{"compound": "V7TaAl6Ga3Zn14CuN32", "space_group": "P1, triclinic", "system": "lithium-on-zinc substitution (Li_Zn)", "method": "the study of a defect (r2SCAN, along one configuration coordinate)", "width of the acceptor-related luminescence band at room temperature [eV]": 0.29, "defect Huang-Rhys factor S": 2.6}
{"compound": "Ta3Bi2BaCsO12", "space_group": "R-3m, rhombohedral", "method": "r2SCAN", "theoretical band gap [eV]": 4.09}
{"compound": "BiScO3", "space_group": "Pnma", "method": "r2SCAN", "V/N [A^3/atom]": 13.7, "measured": "volume 13.74 Å³/atom (300 K, diffraction)"}
{"compound": "InAgGeS4", "space_group": "Pna21, orthorhombic", "method": "HSE06", "theoretical lowest direct bandgap [eV]": 2.33}
{"compound": "Ni4B3 (nickel boride)", "space_group": "C2221, orthorhombic", "method": "RPBE", "remark": "+1.89 eV on another face", "adsorption energy of atomic carbon at the GGA-RPBE level [eV]": 1.57}
{"compound": "ordered CoGe0.25Si1.75", "space_group": "Fd-3m, cubic", "method": "a learned potential, on slabs that it relaxed and DFT didn't", "average surface energy of the equilibrium crystal shape from slabs relaxed with a machine-learned potential rather than DFT [J/m²]": 1.73, "area fraction of the dominant facet family in the Wulff shape (MLIP-relaxed slabs, no DFT relaxation) [%]": 71, "flatness of the Wulff polyhedron based on surface slabs relaxed only with a machine-learned force field": 1, "equilibrium morphology elongation (slabs optimised with an ML potential, not with DFT)": 1, "equilibrium morphology sphericity (slabs optimised by ML potential, not by DFT)": 0.91}
{"compound": "Ti3VC4 (titanium vanadium carbide)", "space_group": "Cmmm, orthorhombic", "method": "r2SCAN", "net magnetization [μ_B/atom]": 0.00}
{"compound": "AgBeAlTe3 (silver beryllium aluminum telluride)", "space_group": "Cc, monoclinic", "method": "r2SCAN+rVV10", "signed distance to the hull of all other phases (positive above) [meV per atom]": 24}
{"compound": "Ta2Fe3Si", "space_group": "P63/mmc", "method": "r2SCAN", "average formation energy E_f for a vacancy set [eV]": 2.66}
{"compound": "Sc18Sn4N17", "space_group": "P4/mmm", "method": "r2SCAN+rVV10", "calculated density [g/cc]": 4.94, "signed distance to the hull of all other phases (positive above) [meV per atom]": 58, "cohesive energy [eV/atom]": 6.34, "electronic density of states at the Fermi level N(E_F) [per eV per atom]": 0.13}
{"compound": "CuLa2LiO2Se2", "space_group": "P4/nmm, tetragonal", "method": "the study of doping limits (r2SCAN, against HSE06's band edges)", "p-type pinning energy relative to the VBM [eV]": -0.85, "n-type doping limit below the conduction band minimum [eV]": 1.98}
{"compound": "Z phase (NbCrN)", "method": "r2SCAN", "G [GPa]": 164, "modulus of elasticity [GPa]": 397}
{"compound": "Ba3Al2As4", "space_group": "Pnma", "method": "r2SCAN+rVV10", "shallow-donor binding energy in the hydrogenic effective-mass approximation [meV]": 54.8, "donor Bohr radius [angstrom]": 7.6, "static permittivity ε_s in the screened Coulomb potential of a point charge": 17.7}
{"compound": "Mn-Fe-Al compound MnFeAl2", "space_group": "I4/mmm, tetragonal", "system": "(1 1 1) slab", "method": "r2SCAN", "surface energy σ [J/m²]": 1.88}
{"compound": "Li17Zr9N17 (lithium zirconium nitride)", "space_group": "P3m1, trigonal", "method": "HSE06", "theoretical band gap with SOC [eV]": 1.53}
{"compound": "BaSc4Ru4", "space_group": "I4/mmm", "method": "r2SCAN", "ΔE_f [eV/atom]": -0.30}
{"compound": "La3N4H3", "space_group": "I4mm", "method": "r2SCAN", "ΔE_f [eV/atom]": -1.01}
{"compound": "PbLu4Bi7Te18 (lead lutetium bismuth telluride)", "space_group": "P-3m1, trigonal", "method": "r2SCAN+rVV10", "V/N [A^3/atom]": 34.2}
{"compound": "Nb7RuHfCuO21", "space_group": "P1, triclinic", "system": "(0 0 1) slab", "method": "r2SCAN", "remark": "may be polar", "surface energy σ [J/m²]": 1.18}
{"compound": "BeAl2SiO6", "space_group": "Pmna", "method": "r2SCAN", "theoretical lowest direct bandgap [eV]": 6.72}
{"compound": "SrLa3Al4O12", "space_group": "R-3m", "method": "r2SCAN", "V/N [A^3/atom]": 10.9}
{"compound": "CsY2Te3 (cesium yttrium telluride)", "space_group": "P-6m2, hexagonal", "method": "r2SCAN+rVV10", "G [GPa]": 21, "modulus of elasticity [GPa]": 52}
{"compound": "GaNaSiO4", "space_group": "R3, rhombohedral", "system": "(10-11) slab", "method": "r2SCAN", "surface energy σ [J/m²]": 1.18}
{"compound": "Sc-Ir compound Sc5Ir3", "space_group": "P63/mcm, hexagonal", "method": "r2SCAN", "calculated density [g/cc]": 8.72, "signed distance to the hull of all other phases (positive above) [meV per atom]": 42, "cohesive energy [eV/atom]": 6.07, "electronic density of states at the Fermi level N(E_F) [per eV per atom]": 0.66}